Calculated properties

- La3Pb (space group Pm-3m, no. 221): r²SCAN+SOC (remark: doubtful) Fermi velocity averaged over the Fermi surface 3.200 10⁵ m/s
- PbCd2S3 (space group P1, no. 1): DFT-PBEsol (remark: doubtful: the cells may differ in a second way, such as a distortion that only some of them made, so their differences needn't come from the stated change) average volume per atom 24 Å^3/atom
- HfSSe (space group P2/m, no. 10): rev-vdW-DF2 average volume per atom 24 Å^3/atom
- W3GeSi5 (space group Fmm2), at 16 GPa: DFT-PBEsol average DOS within approximately ±0.2 eV of the Fermi level 0.081 states/eV per atom
- Hf3SnO8 (space group Pm-3m): r²SCAN+rVV10 average volume per atom 11 Å^3/atom
- fct PtFe: DFT-PBEsol (remark: not the ground state) mass per unit volume 15.64 g/cm3, average nearest-neighbor distance ⟨d_NN⟩ 2.642 angstrom, unit cell dimension a 2.701 angstrom, length of lattice vector c 3.650 angstrom, avg. NN distance at the Fe site (12 neighbors) 2.662 angstrom; vs lab value: a = 2.722, c = 3.7 Å; PtFe (tetraferroplatinum, P4/mmm): density 15.07 g/cm³
- Sb8Te3Se9 (space group Pm, no. 6): PBE+D3(BJ) (remark: doubtful) harmonic mean of the directional hole effective masses 1.099 m_0
- ZnIn2GeO6 (space group P-6m2, no. 187): MACE-MPA-0 (machine-learned potential) formation energy -1.6 eV per atom
- ZnTe (space group P63/mmc, no. 194), 1 GPa: DFT-PBEsol average volume per atom 23 Å^3/atom; vs lab value: ZnTe (F-43m) at ambient pressure: volume 28.08 Å³/atom (diffraction)
- SiO2 (space group P6222), +0.5% biaxial strain in the (0001) plane: DFT-PBE theoretical smallest direct gap 5.739 eV; vs lab value: unstrained SiO2 (P42/mnm): optical gap 8.75 eV (single crystal, 290 K, optical absorption threshold)
- Ce2Cl3Br3 (space group Pm, no. 6): PBE+D3 net spin moment 0.2 μB per atom
- SiC (space group P63mc, no. 186), biaxially strained by +1% in the (0001) plane: HSE06@PBE (remark: doubtful: the k-mesh, or the interpolation on it, may be too coarse) theoretical E_g 2.8 eV; vs lab value: unstrained SiC (phase not stated): band gap 2.3 eV (298 K, one of two polymorphs)
- ZrMo3N4 (space group Cmmm, no. 65): r²SCAN+SOC formation energy -0.6 eV per atom
- GeSiC2 (space group Pmm2): PET-OMat-S (machine-learned potential) (remark: doubtful: it includes the strain energy of another functional's geometry) total energy minus that of the P-6m2 configuration in which 0% of pairs are unlike -22.63 meV/atom
- FeB-type TiSi, biaxially strained by +2.25% in the (001) plane: DFT-PBE average DOS within approximately ±0.2 eV of the Fermi level 0.323 states/eV per atom, energy relative to the unstrained structure 12.68 meV/atom, half-trace of the in-plane stress tensor (compression negative) 6.384 GPa
- Al3Ga3As4Bi2 (space group Cm): DFT-PBE avg. NN distance at the Bi site (4 neighbors) 2.738 angstrom
- RuIr3O8 (space group R-3, no. 148): AM05 average volume per atom 10 Å^3/atom
- β-FeB, biaxially strained by -2.25% in the (001) plane: DFT-PBE average volume per atom 8 Å^3/atom; vs lab value: unstrained FeB (Pnma): volume 8.23 Å³/atom (300 K, diffraction)
- Pt3Fe (space group Cmmm, no. 65): LDA (VWN) net spin moment 1.0 μB per atom; vs lab value: Fe0.25Pt0.75 (alloy, Fm-3m): saturation moment per atom 0.94 μB (4.2 K, magnetization)
- MgCl2 (space group P42/mnm), -1% biaxial strain in the (001) plane: PBEsol+D3 harmonic mean of the directional hole effective masses 1.356 m_0, energy relative to the unstrained structure 1.116 meV/atom, half-trace of the in-plane stress tensor (compression negative) -0.776 GPa
- Sr2PtSO6 (space group I4/m, no. 87): MACE-MPA-0 (machine-learned potential) average volume per atom 13 Å^3/atom
- InAl4P2As3 (space group R3m, no. 160): LAK harmonic mean of the directional hole effective masses 0.336 m_0
- WMoN2 (space group P-3m1, no. 164): SevenNet-0 (machine-learned potential) average volume per atom 10 Å^3/atom
- In2GaP3 (space group Imm2), +1.6% uniaxial strain along [010]: DFT-PBEsol (remark: without LO-TO splitting) top zone-centre optical mode 354 1/cm